{"formula": "PtSb", "sg": "P63/mmc", "case": "constrained to the NiSb lattice", "lab value": "unstrained PtSb (B8_1, P63/mmc): band gap = 0 eV (a metal, no gap)", "xc": "LDA (VWN)", "theoretical energy band gap [eV]": 0.00}
{"formula": "In2AlN3", "sg": "Cmc21", "case": "under biaxial strain of -0.8% in the (100) plane", "xc": "PBE", "theoretical energy band gap [eV]": 0.95}
{"formula": "half-Heusler hafnium nickel tin", "sg": "F-43m", "case": "-4.5% [111] uniaxial strain", "lab value": "HfNiSn (F-43m): band gap = 0.49 eV (roughly, above 200 K, from the activation of conduction, on a single crystal)", "xc": "PBE", "remark": "doubtful: the gap is so narrow that the bands may be crossed or inverted", "theoretical energy band gap [eV]": 0.05}
{"formula": "RbKAl2F8", "sg": "Cmmm", "xc": "r²SCAN+rVV10", "theoretical energy band gap [eV]": 8.17}
{"formula": "YHfC2", "sg": "R-3m", "xc": "PBE", "theoretical energy band gap [eV]": 0.00}
{"formula": "CaH2 (calcium hydride)", "sg": "P42/mnm", "xc": "r2SCAN", "theoretical energy band gap [eV]": 3.24}
{"formula": "Sc3YN", "sg": "Pm-3m", "xc": "PBEsol", "theoretical energy band gap [eV]": 0.00}
{"formula": "Ge2SeTe", "case": "sheet, +2% uniaxial strain in its plane, at right angles to a shortest lattice vector, other dimensions held", "xc": "PBE0@PBE", "theoretical energy band gap [eV]": 1.72}